Calculated properties

[r2SCAN] pyrite-type lead(IV) oxide [Pa3̄, No. 205], chromium replacing lead, 1 in 8 (remark: doubtful: the run may have ended in a false, metastable or unconverged electronic or spin state): a-axis lattice constant = 5.288 Å, mean distance between the dopant and its 6 nearest neighbours = 1.966 Å, lattice volume change on a per-atom basis = -4.335 %
[r2SCAN] InAl5P4Sb2 [P1], Te substituting for P (site 2 of 4), 1 in 12: a-axis lattice constant = 4.087 Å, cell length b = 8.219 Å, lattice parameter c = 9.183 Å, mean distance between the dopant and its 4 nearest neighbours = 2.765 Å, lattice volume change on a per-atom basis = 1.754 %
[HSE06+D3] Ga₈Se₃S₅ [P3m1, No. 156]: a-axis lattice constant = 3.649 Å, lattice parameter c = 32.16 Å
[r2SCAN] Rh₂NiInB [P4/mmm, No. 123]: a-axis lattice constant = 4.109 Å, lattice parameter c = 3.887 Å, density ρ = 9.873 g/cm3, mean nearest-neighbour distance = 2.165 Å, average distance from B to its 6 nearest neighbors = 2.017 Å
[r2SCAN] YPtAuIn [F4̄3m, No. 216], lithium replacing gold, 1 in 8: a-axis lattice constant = 6.854 Å, mean distance between the dopant and its 8 nearest neighbours = 2.982 Å, lattice volume change on a per-atom basis = -0.244 %
[r2SCAN] Au₄CuInSn₆ [R3, No. 146], platinum replacing gold (site 1 of 4), 1 in 8: a-axis lattice constant = 7.617 Å, lattice parameter c = 16.45 Å, mean distance between the dopant and its 8 nearest neighbours = 2.789 Å, lattice volume change on a per-atom basis = -1.222 %
[r2SCAN] MgZn₂S₂Te [Imm2, No. 44], lithium replacing magnesium, 1 in 5: a-axis lattice constant = 3.895 Å, cell length b = 4.072 Å, lattice parameter c = 17.59 Å, mean distance between the dopant and its 4 nearest neighbours = 2.566 Å, lattice volume change on a per-atom basis = -1.268 %
[PBEsol] Ba3Pd2Ag7 [C2/m]: a-axis lattice constant = 9.895 Å, cell length b = 5.713 Å, lattice parameter c = 9.993 Å
[r2SCAN] MgCd2Se3 [P1], N substituting for Se (site 1 of 6), 1 in 12: a-axis lattice constant = 4.178 Å, cell length b = 7.312 Å, lattice parameter c = 11.20 Å, mean distance between the dopant and its 4 nearest neighbours = 2.108 Å, lattice volume change on a per-atom basis = -5.438 %
[r2SCAN] W2Fe3P [P63/mmc]: a-axis lattice constant = 4.737 Å, lattice parameter c = 7.695 Å, density ρ = 12.57 g/cm3, mean nearest-neighbour distance = 2.483 Å, smallest interatomic separation = 2.334 Å
[r2SCAN] full-Heusler Co₂MnGa: a-axis lattice constant = 5.677 Å; vs experiment: a = 5.77 Å (L21 full Heusler, 300 K, powder XRD)
[r2SCAN] manganese aluminum (MnAl) [Pm3̄m, No. 221], platinum replacing aluminum, 1 in 16: a-axis lattice constant = 3.040 Å, mean distance between the dopant and its 8 nearest neighbours = 2.699 Å, lattice volume change on a per-atom basis = 0.897 %
[PBEsol] MnPd₈ [I4/mmm, No. 139]: a-axis lattice constant = 8.200 Å, lattice parameter c = 3.864 Å, density ρ = 11.58 g/cm3, mean nearest-neighbour distance = 2.705 Å, smallest interatomic separation = 2.697 Å
[r2SCAN] pyrite-type magnesium peroxide, indium replacing magnesium, 25% In: a-axis lattice constant = 4.961 Å, mean distance between the dopant and its 6 nearest neighbours = 2.173 Å, lattice volume change on a per-atom basis = 7.929 %
[r2SCAN] B2 NiMn [Pm3̄m, No. 221], tantalum replacing nickel, 1 in 16: a-axis lattice constant = 2.934 Å, mean distance between the dopant and its 8 nearest neighbours = 2.591 Å, lattice volume change on a per-atom basis = 1.556 %
[HSE06] LiPbBr₃ [P2₁/m, No. 11]: a-axis lattice constant = 7.292 Å, cell length b = 4.468 Å, lattice parameter c = 10.41 Å
[r2SCAN] Pb₃Sn₂S₄Se [I4mm, No. 107], bismuth replacing tin (next to 2 S and 4 Se), 1 in 10: a-axis lattice constant = 4.211 Å, lattice parameter c = 30.14 Å, mean distance between the dopant and its 6 nearest neighbours = 2.942 Å, lattice volume change on a per-atom basis = -0.034 %
[r2SCAN] YbNi₂Si₂ [I4/mmm, No. 139]: a-axis lattice constant = 3.917 Å, lattice parameter c = 9.557 Å, density ρ = 7.851 g/cm3, mean nearest-neighbour distance = 2.430 Å, smallest interatomic separation = 2.281 Å
[r2SCAN+D3(BJ)] InSiTe₃ [P3̄1m, No. 162], iridium replacing silicon, 1 in 6: a-axis lattice constant = 7.053 Å, lattice parameter c = 7.223 Å, mean distance between the dopant and its 4 nearest neighbours = 2.453 Å, lattice volume change on a per-atom basis = -0.522 %
[r2SCAN] Ca3Pt4Ga4 [I-42m], Hg substituting for Ga, 1 in 12: a-axis lattice constant = 7.735 Å, lattice parameter c = 7.738 Å, mean distance between the dopant and its 4 nearest neighbours = 2.752 Å, lattice volume change on a per-atom basis = 1.359 %
[r2SCAN] Y₂NiAl [P4/mmm, No. 123]: a-axis lattice constant = 3.443 Å, lattice parameter c = 7.216 Å, density ρ = 5.116 g/cm3, mean nearest-neighbour distance = 2.982 Å, average distance from Al to its 14 nearest neighbors = 3.291 Å
[r2SCAN] TiTa₂B₄ [Immm, No. 71]: a-axis lattice constant = 3.099 Å, cell length b = 3.269 Å, lattice parameter c = 13.94 Å
[PBEsol] LuFe4B [P6/mmm], O substituting for B, 1 in 6: a-axis lattice constant = 4.914 Å, lattice parameter c = 6.914 Å, mean distance between the dopant and its 6 nearest neighbours = 2.055 Å, lattice volume change on a per-atom basis = 0.029 %
[rVV10] Ti2Sn3Se10 [P-1]: a-axis lattice constant = 3.778 Å, cell length b = 9.050 Å, lattice parameter c = 11.91 Å